First-principles data

At the HSE06@PBE level, HfZrO4 (HZO) (Pc) shows a calculated min. direct gap of 6.295 eV.
According to HSE03, CeGeO4 (C2/c) (on the lattice of CeHfO4) has a calculated min. direct gap of 2.614 eV.
At the HSE06@PBE level, MgZnO2 (Ima2) (+2.25% uniaxial strain along [010]) shows a calculated min. direct gap of 3.527 eV. When MgZnO2 (alloy, P63mc) is measured, the band gap is 4.5 eV (film).
According to GLLB-SC, InS (R3m) has a calculated min. direct gap of 1.603 eV. In the lab, InS (orthorhombic, Pnnm) shows a smallest direct gap of 2.58 eV (single crystal, 10 K, optical absorption).
At the r2SCAN+rVV10 level, trigonal Te (P3221) shows a calculated min. direct gap of 0.294 eV. Experiment gives Te (P3221) a band gap of 0.34 eV (direct).
According to HSE06, GaSc5N6 (Amm2) has a calculated min. direct gap of 2.593 eV.
According to PBE0@PBE, GaAlSb2 (P3m1) (-0.75% uniaxial strain along [11-20]) has a calculated min. direct gap of 1.577 eV.
At the PBE0 level, FePdAs2Se2 (P21) (at 7.5 GPa) shows a calculated min. direct gap of 2.058 eV.
According to HSE06@PBE, cubic perovskite CaHfO3 (Pm-3m) (at 4 GPa) has a calculated min. direct gap of 5.806 eV.
At the HSE06@PBE level, rutile GeO2 (P42/mnm) (started as Pnnm) shows a calculated min. direct gap of 2.955 eV. Experiment gives GeO2 (P42/mnm) a band gap of 4.6 eV (rutile, single crystal, spectroscopic ellipsometry).
At the B3PW91 level, CuAu-ordered Ga2PAs shows a calculated min. direct gap of 1.885 eV. As measured, GaP0.5As0.5 (alloy, F-43m) has a smallest direct gap of 2.04 eV (polycrystal, 1e+17 carriers per cm³, 300 K, electroreflectance).
At the GW (G0W0@PBE) level, orthorhombic potassium niobate shows a calculated min. direct gap of 4.073 eV.
According to HSE06, Zn5SSe3Te (Imm2) has a calculated min. direct gap of 2.107 eV.
According to HSE06@PBE, ZnBiAlS4 (I-4) has a calculated min. direct gap of 2.462 eV.
According to HSE06@PBE, AlNbO4 (aluminum niobate) (I41/a) has a calculated min. direct gap of 5.093 eV.
At the r2SCAN level, BaAg2SnS4 (I222) (+0.5% biaxial strain in the (001) plane) shows a calculated min. direct gap of 1.319 eV.